DFT results

In experiments on NaLiTe (Pnma), the volume is 25.07 Å³/atom (diffraction). When NaLiTe (Pnma) is calculated with r2SCAN, the volume is 24 Å3/atom.

We ran rev-vdW-DF2 on Sn on the vanadium site (Sn_V) in CV₂ (P3̄m1) (substitution level 1/18) (remark: doubtful: it includes the strain energy of another functional's geometry) and found that its substitution energy is 3.2 eV.

When the (001) facet of rock salt thorium monocarbide (5.3 Å slab) is calculated with PET-OMat-S (machine-learned potential), the specific surface energy is 0.6 J/m2.

We ran HSE06 on the neutral Sb vacancy (V_Sb) in CoNi₂InSb (P6̄m2) (30-atom host supercell, chemical potentials taken from the elemental phases) (remark: doubtful: it includes the strain energy of another functional's geometry) and found that its E_f is -2.5 eV.

When Y₂ZnSi (C2/m) is calculated with WC, the calculated electronic band gap is 0.0 eV.

When a (100)-oriented film of Ag₂Sn (roughly 7 Å in thickness, outermost Sn sites occupied by In) is calculated with PBEsol, the mean nearest-neighbour (NN) spacing is 2.819 Å, the separation of the outermost nuclei along the surface normal is 5.257 Å and the dNN between a substituted site and the rest of the film is 2.810 Å.

When Sn on the Hg site (Sn_Hg) in montroydite (mercury(II) oxide) (Pnma) (substitution level 1/16) is calculated with r2SCAN+rVV10, the unit-cell parameter a is 6.753 Å, the b is 5.388 Å, the lattice constant c is 3.499 Å, the average distance from the dopant site to its 2 nearest neighbors is 2.027 Å and the atomic volume change ΔΩ/Ω0 is -0.715 %.

When kesterite CuAgZnSnS₄ is calculated with r2SCAN, the polycrystalline shear modulus in the Voigt-Reuss-Hill approximation is 23.86 GPa, the Hill-averaged Young's modulus is 64.27 GPa, the mixing energy relative to Cu₂ZnSnS₄ and Ag₂ZnSnS₄ in the I4̄2m structure is 5.882 meV/atom, the VRH Poisson's ratio is 0.347, the vL (polycrystal) is 4.645 km/s and the isotropic aggregate VS is 2.250 km/s.

In experiments on undoped PbO2 (β, P42/mnm), the optical gap is 1.7 eV. We ran B3PW91 on Mg on the Pb site (Mg_Pb) in α-lead dioxide (doped with 25% magnesium) and found that its calculated width of the largest electronic gap close to EF is 0.934 eV.

We ran HSE06 on Sb on the As site (Sb_As) (site 4 of 4) in InGa₆As₇ (I4̄m2) (substitution level 1/35) (remark: doubtful: it includes the strain energy of another functional's geometry) and found that its substitution energy is 0.6 eV.

When a sheet of USeO5 (P21/m) (1 layer) is calculated with r2SCAN+D3(BJ)-ATM (remark: doubtful), the electron effective mass m* is 7.35 m_0.

We ran optPBE-vdW on Te on the Se site (Te_Se) in Ti₃Se (P1) (substitution level 1/8) and found that its D(E) averaged from about 0.4 eV below to about 0.4 eV above EF is 0.906 states/eV per atom.

When a (110)-oriented film of IrRhZnSn (roughly 9 Å in thickness, outermost Ir sites occupied by Co) is calculated with PBEsol, the D(E) averaged from about 0.2 eV below to about 0.2 eV above EF is 0.634 states/eV per atom, the spin polarisation near the Fermi level is -36.56 % and the highest spin moment of any atom is 0.836 Bohr magnetons.

When a (100) film of Rh6CoPt2 (about 11 Å thick (on the ordered crystal's own axes), with Cu for the outermost Rh) is calculated with PBEsol, the magnetization M is 0.3 μB per atom.

We ran mBEEF on Ni₃RhAl₈ (Pm3̄m) and found that its D(E) averaged from about 0.4 eV below to about 0.4 eV above EF is 0.429 states/eV per atom and its mixing energy relative to RhAl₂ and NiAl₂ in the Fm3̄m structure is 4.440 meV/atom.

When the (110) facet of BaGa₂Si₂ (Cmcm) (11.9 Å slab) is calculated with HSE06, the vacuum work function is 3.0 eV.